{"compound": "InSb3F18", "space_group": "P-3c1, trigonal", "lab value": "volume = 14.25 Å³/atom (200 K, diffraction)", "method": "DFT-r2SCAN", "V/N [Å3/atom]": 14.2}
{"compound": "Rb2TeSe4", "space_group": "C2/m, monoclinic", "method": "DFT-r2SCAN", "V/N [Å3/atom]": 33.3}
{"compound": "Y15NiGe16O56", "space_group": "Cm, monoclinic", "method": "DFT-r2SCAN", "V/N [Å3/atom]": 11.0}
{"compound": "Sr10O(PO4)6", "space_group": "P3, trigonal", "method": "DFT-HSE06", "V/N [Å3/atom]": 14.8}
{"compound": "Ac2SnTe", "space_group": "I4_1/amd, tetragonal", "method": "r²SCAN+rVV10", "V/N [Å3/atom]": 39.0}
{"compound": "Sr3PbO4", "space_group": "Pm-3m, cubic", "method": "DFT-r2SCAN", "V/N [Å3/atom]": 17.3}
{"compound": "ilmenite potassium metaantimonate", "lab value": "volume = 15.11 Å³/atom (diffraction)", "method": "DFT-r2SCAN", "V/N [Å3/atom]": 15.4}
{"compound": "Ir8Ge8Cl", "space_group": "Cm, monoclinic", "system": "spin-paired calculation", "method": "DFT-r2SCAN", "V/N [Å3/atom]": 16.2}
{"compound": "Sr24HoIr7O48", "space_group": "P-1, triclinic", "method": "DFT-r2SCAN", "V/N [Å3/atom]": 14.3}
{"compound": "BaNb2O6", "space_group": "Pmc21", "lab value": "BaNb2O6 (P21/c): volume = 13.86 Å³/atom (diffraction)", "method": "r²SCANh", "V/N [Å3/atom]": 13.9}
{"compound": "In31SbTe32S16", "space_group": "Cm, monoclinic", "method": "HSEsol", "V/N [Å3/atom]": 32.2}
{"compound": "SrBe2N2", "space_group": "I4/mcm", "lab value": "volume = 11.93 Å³/atom (diffraction)", "method": "DFT-r2SCAN", "V/N [Å3/atom]": 11.8}
{"compound": "B2 ZrOs", "lab value": "volume = 17.37 Å³/atom (diffraction)", "method": "DFT (LDA)", "V/N [Å3/atom]": 16.8}
{"compound": "SrPd5", "space_group": "P6/mmm", "lab value": "volume = 18.66 Å³/atom (diffraction)", "method": "DFT-PBEsol", "V/N [Å3/atom]": 18.1}
{"compound": "Ba3Ta2O8", "space_group": "R-3m, rhombohedral", "method": "DFT-r2SCAN", "V/N [Å3/atom]": 17.5}
{"compound": "Ba2AlCr2F11", "space_group": "P3_2, trigonal", "method": "r²SCAN+U", "V/N [Å3/atom]": 14.0}
{"compound": "BaCa26(O2)27", "space_group": "I4/mmm, tetragonal", "method": "DFT-r2SCAN", "V/N [Å3/atom]": 12.2}
{"compound": "LiAlSe2 (lithium aluminum diselenide)", "space_group": "Pna2_1, orthorhombic", "method": "r²SCAN+rVV10", "V/N [Å3/atom]": 23.0}
{"compound": "LiTi4VO8", "space_group": "C2/m", "method": "r²SCAN+U", "V/N [Å3/atom]": 11.0}
{"compound": "Co8Pt", "space_group": "I4/mmm, tetragonal", "method": "r²SCAN+rVV10", "V/N [Å3/atom]": 11.3}
{"compound": "Ba8Zn7Pd(CO3)8F16", "space_group": "P-6, hexagonal", "system": "spin-paired calculation", "method": "DFT-r2SCAN", "V/N [Å3/atom]": 12.6}
{"compound": "NaYO2 (sodium yttrium oxide)", "space_group": "R-3m, rhombohedral", "lab value": "NaYO2 (C2/c): volume = 13.62 Å³/atom (diffraction)", "method": "DFT-r2SCAN", "V/N [Å3/atom]": 13.8}
{"compound": "Pd3Te8", "space_group": "R-3, rhombohedral", "method": "DFT-r2SCAN", "V/N [Å3/atom]": 25.6}
{"compound": "Sc3In2Te6", "space_group": "C2/m, monoclinic", "method": "DFT-r2SCAN", "V/N [Å3/atom]": 31.5}
{"compound": "ordered Y2TiSn0.75Ge0.25O7", "space_group": "P2/m, monoclinic", "method": "r²SCANh", "V/N [Å3/atom]": 11.9}
{"compound": "GeS2 (germanium(IV) sulfide)", "space_group": "I-42d, tetragonal", "lab value": "volume = 22.88 Å³/atom (diffraction)", "method": "DFT-r2SCAN", "V/N [Å3/atom]": 24.2}
{"compound": "Co2Ni4Cu", "space_group": "R-3m, rhombohedral", "method": "DFT-r2SCAN", "V/N [Å3/atom]": 10.7}
{"compound": "PbTiO4", "space_group": "P4/n, tetragonal", "method": "r²SCAN+rVV10", "V/N [Å3/atom]": 15.0}
{"compound": "Pb4GeTe5", "space_group": "R-3m", "method": "r²SCAN+rVV10", "V/N [Å3/atom]": 32.5}
{"compound": "Mn3FeAl4", "space_group": "P4/mmm, tetragonal", "method": "DFT-r2SCAN", "V/N [Å3/atom]": 13.6}
{"compound": "UCr2Al20", "space_group": "Fd-3m, cubic", "method": "DFT-r2SCAN", "V/N [Å3/atom]": 16.0}
{"compound": "Li3Ca3In8", "space_group": "Immm, orthorhombic", "method": "r²SCAN+rVV10", "V/N [Å3/atom]": 24.3}